Compound, Space group, System, Functional, Remark, Result, measured
"Pt3Au/Pt(111), 250 °C", -, -, VASP (RPBE), -, lowest ΔE for place exchange with the second layer 0.37 eV; energy of adsorption of CO on the surface -1.38 eV; ν(M–CO) of atop CO 500 cm⁻¹; atop CO C-O stretch 2080 cm⁻¹, -
sodium aluminum carbide NaAlC, P4/nmm, -, r2SCAN, -, average volume per atom 13.2 A^3/atom, -
TiC (B1) with C richness of 1, -, -, "Our DFT code (PBE, five facets)", -, area fraction of {100} facets 100 %; average work function Φ_avg 4.58 eV; scatter in the work function φ 0 meV; surface stress (mean) 3.69 N/m, -
Ag deposited on Pd(100) at 252 K and 0.01 ML/s, -, -, PBE hop and exchange barriers with kinetic Monte Carlo, -, atoms entering the seed layer via the exchange mechanism 0.0 %, -
"AlN, doped with 10^16.1 cm⁻³ Mg, grown at 1100 °C with anion share 1 and 10^0 bar of hydrogen, annealed at 600 °C", -, -, our DFT code (r2SCAN), "hydrogen from H2 or its compound with the anion, whichever gives it the lower chemical potential", Fermi energy at 300 K 0.278 eV; acceptor binding energy 0.309 eV, -
titanium nitride Ti4N5, I4/m, -, r2SCAN, -, net magnetization 0.00 Bohr magnetons per atom, -
gallium-doped germanium grown at 425 °C with a dopant concentration of 10^19.95 cm⁻³, -, -, our DFT code (r2SCAN), an upper limit, log10 of the compensating charge concentration in cm⁻³ 12, -
SrAgBi, P4/nmm, -, r2SCAN, -, average volume per atom 29.9 A^3/atom, SrAgBi (P63/mmc): volume = 29.10 Å³/atom (diffraction)
Yb-Sc-Au compound YbScAu2, Fm-3m, (100) surface plane, r2SCAN+rVV10, -, WF 4.32 eV, -
"HF with O=C(O)C(F)(F)C(F)F, 300 °C, 15000 Pa", -, -, B3LYP-D3(BJ), "the pressure is the additive's, beside 1,000 Pa of HF", nitride-surface TS energy for the helper-assisted pathway -0.48 eV; TS energy of the additive-assisted pathway on oxide 0.25 eV, -
Na4O4H2, Cm, -, HSE06, -, computed electronic band gap 3.92 eV, -
Zr-Ga compound Zr5Ga4, P63/mcm, -, r2SCAN, -, D_calc 6.99 g/cc; energy relative to competing phases 51 meV atom⁻¹; cohesive energy 5.04 eV atom⁻¹; DOS at EF 0.95 per eV per atom, -
thulium nickel germanide TmNiGe3, Cmmm, "(111) surface plane, NM calculation", r2SCAN, -, WF 4.08 eV, -
Pt(100)|NiO|NiO|MgO at +2% strain, -, -, our DFT code (PBE), -, work function W 3.27 eV; energy of ordering (ΔE_order) 139 meV; stress–thickness product σf·tf -5.99 N/m; interfacial separation energy 1.40 J m⁻², -
Cu3Au-type CdPt3(111) surface, -, -, PBE, -, surface energy 1.17 J m⁻², -
−1.7% strained Pt3Ga/Re/Ru(0001) surface at 250 °C, -, -, VASP (RPBE), -, lowest ΔE for place exchange with the second layer 1.59 eV; energy of adsorption of CO on the surface -0.748 eV; ν(M–CO) of atop CO 450 cm⁻¹; atop CO C-O stretch 2070 cm⁻¹, -
beryllium gallium sulfide Be2Ga2S5, P-4, -, HSE06, -, computed electronic band gap 3.75 eV, -
double perovskite WMgBa2O6, Fm-3m, -, r2SCAN, -, electron self-trapping energy 0.37 eV; self-trapped electron level depth 1.47 eV; W-site electron polaron level below the conduction band edge 1.47 eV, -
Cs6S11, Cm, -, r2SCAN+rVV10, -, average volume per atom 33.1 A^3/atom, -
Pt2Mg2GeSi, P21/m, -, LDA, -, average volume per atom 16.0 A^3/atom, -
SrNiSi, Pnma, "(101) surface, no spin", r2SCAN, -, surface energy 0.80 J m⁻², -
ZrO2 with a three-coordinate fluorine atom neighboring germanium and lanthanum at chemical potential Δμ(O) = −3.1 eV, -, -, "VASP (PBEsol, Makov-Payne)", -, thermodynamic trap depth for the first electron 0.606 eV; optical trap energy of the first electron 2.03 eV; EB 0.845 eV, -
half-Heusler YPdBi, F-43m, -, HSE06, -, computed electronic band gap 0.31 eV, "band gap = 0.1 eV (4.6 K, scanning tunnelling spectroscopy)"
Ba4Pd11Cd2H2, C2/m, -, r2SCAN, -, D_calc 8.58 g/cc; energy relative to competing phases 42 meV atom⁻¹; cohesive energy 3.67 eV atom⁻¹; DOS at EF 0.18 per eV per atom, -
"[OV]⁰ point defect in the 3C polytype of SiC at (0, 0, −2) percent strain", -, -, "VASP (PBE, k-mesh)", -, ZPL energy 1.047 eV; HR factor S 1.22; 1/Γ_rad 71.6 ns, -
Yb3GeO, Pnma, -, r2SCAN+rVV10, -, computed electronic band gap 0.00 eV, -
Cd4Te3S, Pmm2, -, HSE06, -, computed electronic band gap 1.35 eV, -
"Si: the Si(001) surface with 1 P and 2 H added, and 2 Si removed, structure e95dd6", -, -, our DFT code (PBEsol), -, E − E_start -0.48 eV, -
lanthanum nickel phosphide LaNi2P2, I4/mmm, -, r2SCAN, -, heat of formation -1.06 eV atom⁻¹, -
BAs doped to 10^18.72 cm⁻³ with beryllium and grown at 900 °C with the anion chemical potential a fraction 0.33 of the way from the anion-poor to the anion-rich limit, -, -, VASP (PBEsol with hybrid band edges), an upper limit, log10 of the compensating charge concentration in cm⁻³ 12, -
F|Si2Ge1|H at +1% strain with 20×10¹² holes per cm², -, -, r2SCAN, -, energy-gap Stark shift -80 meV, -
uranium molybdenum oxide UMoO6, P21/m, -, r2SCAN+rVV10, -, D_calc 6.99 g/cc; energy relative to competing phases 79 meV atom⁻¹; cohesive energy 6.24 eV atom⁻¹, -